Compound & Symmetry & Case & experiment & Functional & Remark & Volume per atom [Å^3/atom] \\
\hline
Pb$_{2}$SnZr$_{3}$O$_{9}$ & P$\bar{3}$m1, trigonal & - & - & PBEsol & - & 14.3 \\
TaGe2 & Pnma & - & TaGe2 (P6222): volume 15.79 Å³/atom (diffraction) & MACE-MPA-0 (machine-learned potential) & - & 16.9 \\
SiGe3O8 & C2 & - & - & PBE & - & 15.5 \\
GaAlO$_{3}$ & R3c, rhombohedral & -3% uniaxial deformation along [0001] & - & PBEsol & - & 9.0 \\
CdN$_{4}$ & C2/m, monoclinic & - & - & PET-MAD-S 1.6 (machine-learned potential) & - & 11.0 \\
Ti$_{8}$BiO$_{7}$ & Cmmm, orthorhombic & -1.2% (001) biaxial strain & - & PBE & - & 12.4 \\
Li$_{2}$HgSiTe$_{4}$ & I$\bar{4}$2m, tetragonal & - & - & PBEsol & - & 29.6 \\
W$_{2}$MoGeSi$_{5}$ & Cm, monoclinic & - & - & MACE-MPA-0 (machine-learned potential) & - & 13.8 \\
PtPdGeSi & Pmn21 & -1% uniaxial strain along [001] & - & PET-OMat-S (machine-learned potential) & - & 15.9 \\
GaSb2P2As & P3m1 & - & - & PET-OMAD-S (machine-learned potential) & doubtful: it relaxed to a cell whose proportions differ from the given one's by over 8% & 28.3 \\
2H-indium arsenide & - & - & InAs (F-43m): volume 27.79 Å³/atom (diffraction) & PET-MAD-S 1.6 (machine-learned potential) & - & 28.4 \\
InAl$_{5}$Sb$_{6}$ & P3m1, trigonal & - & - & rev-vdW-DF2 & - & 31.3 \\
NaV$_{6}$Cu$_{2}$O$_{12}$ & P$\bar{3}$, trigonal & - & - & PBE+U & - & 11.2 \\
SnGe & F-43m & - & - & rev-vdW-DF2 & - & 30.3 \\
Sc7AlN8 & Cmmm & - & - & LDA & - & 10.6 \\
Cs$_{2}$LiGaH$_{4}$F$_{2}$ & C2/m, monoclinic & +2% uniaxial deformation along [001] & - & LDA & - & 14.9 \\